First-principles data

PBEsol gives B5N4As (space group I-4) a volume of 7 Å³/atom. PBEsol predicts that Ta2Ti2CN3 (space group Pm) has a volume of 10 Å³/atom. HSE06 predicts that PdSi2 (space group I4/mcm) (using the CoSi2 cell parameters) has a lowest optical phonon at the zone centre (negative if imaginary) of -69.71 cm⁻¹. As measured, GaN (P63mc) has a volume of 11.52 Å³/atom (diffraction). HSE06 predicts that gallium nitride (space group P42/mnm) has a volume of 12 Å³/atom. LDA (VWN) predicts that MgZnHg2O4 (space group P-1) (remark: doubtful: it includes the strain energy of another functional's geometry) has an energy of mixing from MgHgO2 and ZnHgO2 in the C2/c structure of 0.766 meV/atom. PBEsol predicts that Cs2NaIrCl6 (space group Fm-3m) (remark: without LO-TO splitting) has a highest zone-center phonon frequency of 336 cm-1. BLYP predicts that Sc2Hf2O7 (space group C2/m) (remark: doubtful: it includes the strain energy of another functional's geometry) has a formation energy of -3.6 eV/atom. r2SCAN gives TaAgPtZn (space group I-4m2) a density of states within about 0.2 eV of the Fermi level of 0.277 states/eV per atom and a mean Fermi velocity of 2.989 10⁵ m/s. optB86b-vdW gives Nb3W (space group Pm-3n) (+2.25% shear strain between [001] and [110]) a density of states within about 0.2 eV of the Fermi level of 1.220 states/eV per atom, an energy relative to the unstrained cell of -0.139 meV/atom and a shear stress of 0.004 GPa. HSE06 predicts that Zr2TiAu (space group P4/mmm) (+0.8% isotropic strain within the (100) plane) has a volume of 20 Å³/atom. r2SCAN+D4 gives SrCuO6I (space group P312) (+1.5% uniaxial strain along [1-100], other dimensions held) a net magnetic moment of 0.2 μB/atom. r2SCAN predicts that SrBaO4 (space group C2/m) has a hole mass (harmonic mean over directions) of 2.981 m_e. mBEEF predicts that La2NiPd (space group P4/mmm) has a volume of 23 Å³/atom. LDA predicts that rhombohedral molybdenum disulfide (-1% strain applied along the [1-100] axis) has a lowest optical phonon at the zone centre (negative if imaginary) of 295.0 cm⁻¹. PBEsol predicts that Pt7Cu (space group Fm-3m) has a density of states within about 0.2 eV of the Fermi level of 1.182 states/eV per atom. HSE06 gives VAl (space group P21/m) a density of states within about 0.2 eV of the Fermi level of 0.374 states/eV per atom and a mean Fermi velocity of 4.223 10⁵ m/s.